* Rh2Te3 (P-31m, No. 162): r²SCAN V/N 23.1 Å³/atom
* Cd3Po2S (Imm2, No. 44): r²SCAN V/N 33.5 Å³/atom
* elemental selenium (Pbca, No. 61): rev-vdW-DF2 V/N 26.9 Å³/atom; vs expt.: Se (P21/c): volume = 29.25 Å³/atom (150 K, diffraction)
* beta-Mn-type Mo3Re2C: r²SCAN V/N 13.7 Å³/atom
* RbAsCl6 (R-3, No. 148): rev-vdW-DF2 V/N 26.2 Å³/atom
* Mg2InB2 (P6_3/mmc, No. 194): r²SCAN V/N 14.4 Å³/atom
* PaO(IO4) (Pna2_1, No. 33): r²SCAN V/N 13.8 Å³/atom
* AuGe2Te3 (P-3m1, No. 164): r²SCAN V/N 25.2 Å³/atom
* ZrAs (Fm-3m): r²SCAN+rVV10 V/N 20.2 Å³/atom; vs expt.: ZrAs (P63/mmc): volume = 20.16 Å³/atom (diffraction)
* LuGaSeS (R3m, No. 160): r²SCAN V/N 24.4 Å³/atom
* 2H-molybdenum sulfoselenide: rev-vdW-DF2 V/N 19.1 Å³/atom
* Na2ZnBr4 (Pnma): r²SCAN+rVV10 V/N 28.7 Å³/atom; vs expt.: volume = 29.81 Å³/atom (diffraction)